Simulation summary

Q: What does r²SCAN+U give for V2SiO4 [Imma]?
A: The volume per atom is 10.2 Å3/atom.

Q: What does r²SCAN give for Al20Cu3Sb21 [P1, No. 1]?
A: The formation energy is -0.20 eV per atom.

Task: estimate the r²SCAN result for Mo2Si2V [P4/mbm, No. 127].
Answer: theoretical band gap E_g 0.00 eV

Task: estimate the r²SCAN+rVV10 result for GeSb2Se5 [P21/c, No. 14].
Answer: theoretical band gap E_g 0.58 eV

Task: estimate the r²SCAN result for HfPt6Y [R-3m, No. 166].
Answer: volume per atom 16.6 Å3/atom

Task: estimate the PBEsol+DMFT at 600 K result for BeMnO2 [Pca21, No. 29].
Answer: magnetic-ion character at the poorer band edge in DMFT, set to 0 if gapless or if a wide band determines the gap 0.00 %

Q: What does r²SCAN give for AgHfSn2 [P4/nmm, No. 129]?
A: The density is 10.22 g/cm3, the E_hull (compound itself excluded from the hull) is 37 meV atom⁻¹, the crystal binding energy relative to isolated atoms is 4.10 eV per atom and the DOS at the Fermi level is 0.44 per eV per atom.

Q: What does r²SCAN+rVV10 give for MgN4Sn5 [P-3m1, No. 164]?
A: The formation energy is -0.16 eV per atom.

Q: What does r²SCAN+rVV10 give for CoNiTe3 [I41/amd, No. 141]?
A: The formation energy is -0.20 eV per atom.

Task: estimate the r²SCAN+rVV10 result for CoGeNS2 [P4/mmm, No. 123].
Answer: total magnetic moment per atom 0.00 Bohr magnetons per atom

Task: estimate the r²SCAN+rVV10 result for In2SiTe5 [P-1, No. 2] (without spin polarization).
Answer: density 5.27 g/cm3 and crystal binding energy relative to isolated atoms 3.07 eV per atom

Task: estimate the r²SCAN result for cubic CV.
Answer: total magnetic moment per atom 0.00 Bohr magnetons per atom

Q: What does r²SCAN+U+rVV10 give for Bi3NiO6 [P1]?
A: The formation energy is -1.26 eV per atom.

Q: What does r²SCAN give for GeHf2Ni9 [P4/mmm, No. 123]?
A: The shear modulus is 97 GPa and the modulus of elasticity is 250 GPa.

Q: What does r²SCAN give for Cd6O8Tc [Fm-3m, No. 225]?
A: The shear modulus is 48 GPa and the modulus of elasticity is 128 GPa.

Task: estimate the r²SCAN result for LuCo2Sn [Fm-3m].
Answer: density 10.59 g/cm3, crystal binding energy relative to isolated atoms 4.51 eV per atom and DOS at the Fermi level 0.254 per eV per atom

Task: estimate the r²SCAN result for Au2O5Ru [Imma, No. 74].
Answer: volume per atom 14.4 Å3/atom

Task: estimate the r²SCAN result for AgNaO2 [P21/c, No. 14].
Answer: total magnetic moment per atom 0.00 Bohr magnetons per atom

Task: estimate the r²SCAN result for HfMoCo4Zn2 [P4/mmm].
Answer: shear modulus 94 GPa and modulus of elasticity 238 GPa

Q: What does r²SCAN+rVV10 give for O2Se [Cccm, No. 66]?
A: The volume per atom is 17.3 Å3/atom.
Experiment gives O2Se (P42/mbc) a volume of 14.58 Å³/atom (139 K, diffraction).

Task: estimate the the RPA on a reaction (on r²SCAN's orbitals, with some energies from r²SCAN) result for AlF7Pb [P21, No. 4] (reaction: cathode_Li) (remark: from its rivals and with the correction of another form of a product).
Answer: RPA average voltage vs. Li down to 1.5 V 4.08 V

Task: estimate the r²SCAN result for a (20-21)-oriented NiAs-type IrSn surface [P63/mmc, No. 194].
Answer: work function φ 4.44 eV

Q: What does r²SCAN+rVV10 give for SnSb2Se3S [Pm]?
A: The volume per atom is 27.0 Å3/atom.

Task: estimate the r²SCAN result for Li6Sb2O7 [P1].
Answer: density 4.28 g/cm3, E_hull (compound itself excluded from the hull) 38 meV atom⁻¹ and crystal binding energy relative to isolated atoms 4.23 eV per atom